tetragonal Co<sub>4</sub>Rh in I4/m, (001) biaxial strain, ε = +1% / DFT-PBEsol / net magnetic moment 1.5 μB/atom
CoPt3 in C2/m, +1.2% biaxial strain in the (001) plane / DFT (LDA) / net magnetic moment 0.7 μB/atom; vs experiment: unstrained Co0.25Pt0.75 (Pm-3m): saturation moment per atom 0.7 μB
full-Heusler MnFe<sub>2</sub>Si, uniaxial [001] strain of +0.75% / DFT (LDA) / net magnetic moment 0.7 μB/atom; vs experiment: unstrained MnFe2Si (L2_1, Fm-3m): saturation moment per atom 0.6 μB (5 K, bulk, prepared at 900 C)
YMn2Ga2C in P4/mmm, -3% uniaxial strain along [100] / PBEsol+SOC / net magnetic moment 0.3 μB/atom